Computed values

At the DFT-LDA level, rutile magnesium fluoride shows a volume of 11 Å³/atom. Experimentally, it has a volume of 10.73 Å³/atom (diffraction). According to DFT (PBEsol), cubic cesium tin iodide in Pm-3m has a volume of 47 Å³/atom. In experiments on CsSnI3 (Pnma), the volume is 43.59 Å³/atom (300 K, diffraction). According to DFT (PBE), ScAl3O6 in R3 has a volume of 9 Å³/atom. According to PET-OMat-S+D3(BJ) (machine-learned potential), KSbSe2 in P2/c has a volume of 31 Å³/atom. Experimentally, KSbSe2 (P-1) has a volume of 30.48 Å³/atom (diffraction). At the DFT (PBE) level, Zn3CdO4 in P-43m shows a volume of 13 Å³/atom. According to DFT (PBEsol), Ti4Al3Si5 in Cm has a volume of 15 Å³/atom. At the EAM (force field) level, NiAgCu2 in P-3m1 shows a volume of 13 Å³/atom. At the r2SCAN meta-GGA level, zinc-blende Si0.5Sn0.5 shows a volume of 27 Å³/atom. At the DFT (PBE) level, HfZrTi2Ge2Si6 in C2 shows a volume of 16 Å³/atom. According to MEAM (force field), Co3Pd2 in I4/mmm has a volume of 13 Å³/atom. At the MACE-MPA-0 (machine-learned potential) level, NbPO5 in P4/nmm shows a volume of 13 Å³/atom. Experiment gives NbPO5 (P4/n) a volume of 11.97 Å³/atom (diffraction). At the rigid-ion Morse (force field) level, TiSi2O6 in C2 shows a volume of 14 Å³/atom. At the DFT (PBEsol) level, fcc copper shows a volume of 11 Å³/atom. In the lab, Cu (Fm-3m) shows a volume of 11.79 Å³/atom (293 K, diffraction). At the DFT (PBEsol) level, CuPt-ordered GaAs0.5Sb0.5 in R3m shows a volume of 26 Å³/atom. At the MACE-MPA-0 (machine-learned potential) level, CdSnO3 (cadmium metastannate) in Pnma shows a volume of 13 Å³/atom. According to DFT (PBE), chalcopyrite silver aluminum telluride has a volume of 31 Å³/atom. As measured, it has a volume of 29.31 Å³/atom (diffraction).